First-principles data

MACE-MPA-0 (machine-learned potential) run on Pd₂Mg₄YSr [Amm2] finished: mean atomic volume = 24 A^3/atom
PBEsol+D3 run on cubic CaSiO3 perovskite [Pm-3m], -1.5% uniaxial strain along [001] finished: mean atomic volume = 9 A^3/atom [measured: unstrained CaSiO3 (P-1): volume 13.36 Å³/atom (diffraction)]